Calculated properties

When CdInLi2 (space group Fm-3m, no. 225) (at 2 GPa) is calculated with DFT-PBEsol, the Poisson's ratio from the Hill-averaged bulk and shear moduli is 0.255, the speed of sound (longitudinal, polycrystalline) is 3.743 km s⁻¹, the speed of sound (shear waves, polycrystal) is 2.147 km s⁻¹ and the Debye temperature from elastic wave velocities is 276.1 K. When a freestanding sheet of MoO3 (-1.5% biaxial strain in its plane) is calculated with DFT-PBEsol (remark: doubtful), the conduction-band effective mass is 0.47 m_e. When rutile TiO2 (space group P42/mnm, no. 136) (+1.5% biaxial strain in the (001) plane, other dimensions held) is calculated with DFT-PBEsol, the total energy per atom referenced to zero strain is 5.842 meV per atom and the mean biaxial stress (tension positive) is 6.489 GPa. When Pb2SeTe (space group P4/mmm, no. 123) is calculated with HSEsol, the calculated minimum direct energy gap is 0.530 eV. Experiment gives PbSe0.5Te0.5 (alloy, Fm-3m) a band gap of 0.3 eV (300 K, optical gap). When B3P2As (space group I-4m2, no. 119) (+0.5% uniaxial strain along [100]) is calculated with DFT-PBEsol, the reciprocal of the direction-averaged inverse hole effective mass is 0.262 m_e, the total energy per atom referenced to zero strain is 0.316 meV per atom and the uniaxial normal stress (compression negative) is 1.754 GPa. We ran DFT-PBEsol on Hg2STe (space group P3m1, no. 156) (-1% uniaxial strain along [0001]) and found that its unit cell dimension a is 4.395 Å, its unit cell dimension c is 7.132 Å, its calculated density is 7.805 g/cm3, its avg. NN distance rNN is 2.617 Å, its shortest Te–neighbor distance in the first coordination shell is 2.764 Å and its longest Te bond length in the first coordination shell is 2.806 Å. We ran DFT-PBE on NiFe3Sc2Si4 (space group Pma2, no. 28) and found that its unit cell dimension a is 5.013 Å, its unit-cell parameter b is 7.038 Å and its unit cell dimension c is 7.452 Å. When Co4PdPt (space group R-3m, no. 166) is calculated with EAM (force field), the lowest optical phonon frequency at Γ (imaginary shown as negative) is -92.15 cm^-1. We ran optB88-vdW on AlNiLi2O4 (space group C2/m, no. 12) and found that its DOS within ~0.2 eV of EF is 0.252 states/eV per atom, its spin polarization near EF is 99.95 % and its max. atomic spin moment ms is 0.746 Bohr magnetons. When Mo4S5SeTe2 (space group P3m1, no. 156) (-4.5% biaxial strain in the (0001) plane) is calculated with SCAN (remark: doubtful: so small a gap may close between the k-points), the calculated electronic band gap is 0.02 eV. We ran DFT-PBE on Cu4Li4PAs3 (space group Amm2, no. 38) and found that its DOS within ~0.4 eV of EF is 0.330 states/eV per atom. We ran GFN1-xTB (tight binding) on AlAs (-0.75% uniaxial strain along [111]) and found that its lowest optical phonon frequency at Γ (imaginary shown as negative) is 339.2 cm^-1.